RbTlSe in R3m; DFT-LDA; elastic stiffness c13: 18.25 GPa; elastic stiffness c33: 31.63 GPa; elastic stiffness c44: 13.95 GPa; ν_H: 0.315; v_L (polycrystal): 2.327 km s⁻¹; transverse wave speed c_T in a polycrystalline solid: 1.209 km s⁻¹
trigonal InGa3PSb3 in P3m1, no. 156; hybrid DFT (HSE06); DOS within ~0.2 eV of E_F: 0.041 states/eV per atom
cubic Pd2AgSn in Fm-3m, no. 225; SevenNet-0 (machine-learned potential); elastic stiffness c11: 121.8 GPa; elastic stiffness c12: 123.4 GPa; elastic stiffness c44: 31.57 GPa
rhombohedral In2Al3As3P2 in R3m, no. 160, (0001) biaxial strain, ε = +1%; RS-DDH; calculated electronic band gap: 1.95 eV
Ba2CrNbO6 in Fm-3m; MS1 (remark: not the ground state); net magnetization: 0.30 Bohr magnetons per atom
beta-Nb2N in P-31m; DFT (PBEsol); atomic volume: 13.2 A^3/atom
monoclinic MgPbSSe in C2/m, no. 12; PET-OMAD-S+D3(BJ) (machine-learned potential); G_VRH: 33.08 GPa; Hill-averaged Young's modulus: 84.66 GPa; ν_H: 0.280; v_L (polycrystal): 4.083 km s⁻¹; transverse wave speed c_T in a polycrystalline solid: 2.258 km s⁻¹; Debye temperature Θ_D from the average sound velocity: 267.6 K
MgAuZn2Se4 in I-42m, +1.2% biaxial strain in the (001) plane; BLYP; DOS within ~0.2 eV of E_F: 0.776 states/eV per atom; E_strained − E_unstrained: 1.333 meV atom⁻¹; mean in-plane stress (negative in compression): 0.452 GPa
monoclinic Ba3SrBi2In2S10 in Cm, no. 8; hybrid DFT (HSE06) (remark: doubtful: it includes the strain energy of another functional's geometry); mixing enthalpy with respect to Cmc21 Ba2BiInS5 and Cmc21 Sr2BiInS5: 0.502 meV atom⁻¹
tetragonal RuRh2Pt in I-4m2, no. 119, +1.5% uniaxial deformation along [001]; DFT (PBEsol); atomic volume: 13.9 A^3/atom
orthorhombic TiTa3Si2 in Fmm2, no. 42; PET-OMat-S (machine-learned potential); ΔE_f: -0.61 eV/atom
tetragonal MoCuZn in P4mm, no. 99; DFT (PBEsol) (remark: without LO-TO splitting); highest phonon wavenumber at q = 0 (without LO–TO splitting): 251 cm⁻¹
orthorhombic Zr4CoCu in Cmmm, no. 65; DFT (r2SCAN); lowest optical phonon frequency at Γ (imaginary shown as negative): 73.52 cm⁻¹
trigonal CaLa2Te3 in P-3m1, no. 164; DFT (r2SCAN); ρ × λ parallel to the c axis: 105.9 10⁻¹⁶ Ω m²
tetragonal TaPt in P4/mmm, no. 123; DFT (PBEsol); elastic stiffness c13: 191.7 GPa; elastic stiffness c33: 463.9 GPa; elastic stiffness c44: 169.4 GPa; unscreened plasma energy averaged over polarisation directions: 6.575 eV; bare in-plane plasma frequency ω_p,ab: 6.740 eV; free-carrier plasma energy in the c direction: 6.234 eV
1T-HfS2, +1% uniaxial deformation along [1-100]; DFT-LDA; atomic volume: 20.8 A^3/atom
orthorhombic AuAlS2 in Pccm, no. 49; PET-OMat-S+D3(BJ) (machine-learned potential); ΔE_f: -0.74 eV/atom
cubic NaCaAs in F-43m, no. 216; DFT (PBEsol); atomic volume: 27.1 A^3/atom
cubic ZrPdNiGa in F-43m, no. 216; hybrid DFT (HSE06); calculated electronic band gap: 0.00 eV
ilmenite LiNbO3; CHGNet 0.3.0 (machine-learned potential); lowest optical phonon frequency at Γ (imaginary shown as negative): 135.4 cm⁻¹
beta-TeO3, at a pressure of 8 GPa; DFT (r2SCAN); atomic volume: 10.8 A^3/atom; vs experimental value: TeO3 (R-3c) at ambient pressure: volume = 11.27 Å³/atom (diffraction)
rhombohedral Al2O3 in R3m, no. 160, using the Ga2O3 cell parameters; DD-r2SCANH; calculated smallest valence-to-conduction band gap at the same k-point: 6.622 eV; vs experimental value: unstrained Al2O3 (R-3c): band gap = 8.8 eV
tetragonal YZrAs in P4/nmm, no. 129; DFT (PBEsol); ΔE_f: -1.07 eV/atom
rhombohedral CsYSeTe in R3m, no. 160; DFT (r2SCAN); lowest optical phonon frequency at Γ (imaginary shown as negative): 51.38 cm⁻¹; average lattice thermal conductivity at 300 K: 1.897 W/(m·K); κ_ph(300 K) perpendicular to the c axis: 2.285 W/(m·K); lattice thermal conductivity in the c direction at 300 K: 1.119 W/(m·K); mean phonon thermal conductivity κ_ph at 300 K, excluding phonon-isotope scattering: 1.904 W/(m·K)